BLYP predicts that tetragonal AuI in No. 138 (remark: it relaxed far from the starting structure) has a V/N of 93 Å³/atom. In experiments on AuI (P42/ncm), the volume is 32.48 Å³/atom (diffraction).
r2SCAN+U gives ilmenite TiNiO3 (remark: in its own antiferromagnetic order) a magnetic moment per atom of 0.0 μB/atom. When TiNiO3 (R-3) is measured, the saturation moment per atom is 0.446 μB (in a saturating field, 1.5 K, pulsed-field magnetisation).
r2SCANh predicts that BaSrTi2O6 in Fm-3m has an a of 7.881 Å.
RPBE predicts that tetragonal Mn2BaP2 in No. 139 has a shear modulus of a randomly oriented polycrystal of 33.8 GPa, an orientation-averaged Young's modulus of 82.3 GPa, a polycrystalline Poisson's ratio ν of 0.217, a C11 of 113 GPa, a C12 of 12.8 GPa and a C13 of 26.1 GPa.
optB86b-vdW predicts that orthorhombic GaSm4SbS9 in No. 41 has a formation enthalpy of -1.7 eV/atom.
HSEsol predicts that brucite Mg(OH)2 in P-3m1 has an ω_max(Γ) with LO-TO splitting of 3888 cm⁻¹.
revPBE predicts that chalcocyanite (CuSO4) (remark: it relaxed far from the starting structure) has a high-frequency dielectric constant ε_∞ of 6.59.
revPBE+D3 gives monoclinic Cu2O5S in No. 12 an a of 9.382 Å, a length of lattice vector b of 6.352 Å, a cell length c of 7.662 Å and a β of 122.04 deg. Measurements on Cu2O5S (C2/m) find a = 9.355, b = 6.312, c = 7.628 Å (monoclinic dolerophanite, C2/m setting, x-ray diffraction, on the paper's own axes).
r2SCANh gives BaH2 in Pnma a computed band gap of 3.9 eV.
HSE06+D3 predicts that terbium iron garnet (Fe5Tb3O12) has a shear modulus of a randomly oriented polycrystal of 81.3 GPa, an orientation-averaged Young's modulus of 211 GPa, a polycrystalline Poisson's ratio ν of 0.299, a C11 of 287 GPa, a C12 of 119 GPa and a C13 of 119 GPa.
HSE06+D3 predicts that zircon-type YAsO4 in No. 141 has a formation enthalpy of -2.6 eV/atom.
r²SCAN predicts that rock-salt YbS in Fm-3m has an a of 5.587 Å. Measurements on it find a = 5.692 Å.